Computed values

HSE06+D3 gives BiSeI (bismuth selenoiodide) [Pnma, orthorhombic] a calculated E_g (direct) of 2.17 eV, a density ρ of 7.53 g/cm³ and an energy relative to competing phases of -32 meV/atom. Experiment gives BiSeI (Pnma) a density of 7.16 g/cm³ (298 K, X-ray). Experiment gives BiSeI (Pnma) a smallest direct gap of 1.39 eV (film, room-temperature photoluminescence peak).